Calculated properties

r2SCAN+rVV10 gives C$_5$H$_8$Cl$_8$N$_6$O$_4$P$_6$ [P-1, #2] a computed least direct gap of 4.56 eV.
HSE06 predicts that SrSc4Si5O17 [P21/m] has a computed least direct gap of 6.60 eV and a computed band gap with spin-orbit coupling of 6.48 eV.
HSE06 gives NiRbCsCl$_4$ [P2$_1$/m, #11] a computed least direct gap of 3.91 eV.
r2SCAN+U predicts that BaCoO₇YZn₃ [Cmc2₁] has a computed least direct gap of 1.51 eV.
HSE06 predicts that Cu$_2$K$_2$CsCl$_7$ [I4/mmm, #139] has a computed least direct gap of 1.50 eV.
HSE06 predicts that Sr2Fe2O5 [Pbam] has a computed least direct gap of 3.83 eV. Measurements on Sr2Fe2O5 (Ima2) find a band gap of 2.0 eV (film, optical transmission edge).
r2SCAN+rVV10 gives C$_{15}$H$_{12}$N$_{10}$O$_2$ [P-1, #2] a computed least direct gap of 2.69 eV.
HSE06 gives Y$_2$Cs$_3$I$_9$ [P6$_3$/mmc, #194] a computed least direct gap of 3.44 eV, a computed band gap with spin-orbit coupling of 3.23 eV and a computed least direct gap with spin-orbit coupling of 3.23 eV.
HSE06 predicts that Ga$_2$ZnTe$_2$S$_2$ [P1, #1] has a computed least direct gap of 2.39 eV, a computed band gap with spin-orbit coupling of 2.29 eV and a computed least direct gap with spin-orbit coupling of 2.29 eV.
HSE06 predicts that K3TlMn2Cl9 [P-3m1] has a computed least direct gap of 0.65 eV.
HSE06 gives α-KrF2 [I4/mmm] a computed least direct gap of 5.14 eV, a computed band gap with spin-orbit coupling of 4.79 eV and a computed least direct gap with spin-orbit coupling of 5.02 eV.
HSE06 predicts that Sr5V3O13 [P63/m] has a computed least direct gap of 3.50 eV.
HSE06 predicts that NiMoO4 [Cmcm] has a computed least direct gap of 4.76 eV. In experiments on NiMoO4 (C2/m), the smallest direct gap is 2.99 eV (single crystal, 295 K, optical absorption).
HSE06 predicts that K2BaCdP2 [Pmc21] has a computed least direct gap of 1.11 eV and a computed band gap with spin-orbit coupling of 1.08 eV.
HSE06 predicts that Sc$_3$CeK$_3$Se$_8$ [R-3m, #166] has a computed least direct gap of 1.95 eV, a computed band gap with spin-orbit coupling of 1.68 eV and a computed least direct gap with spin-orbit coupling of 1.79 eV.
HSE06 gives W$_3$TiRb$_2$O$_{12}$ [C2, #5] a computed least direct gap of 4.34 eV, a computed band gap with spin-orbit coupling of 4.23 eV and a computed least direct gap with spin-orbit coupling of 4.31 eV.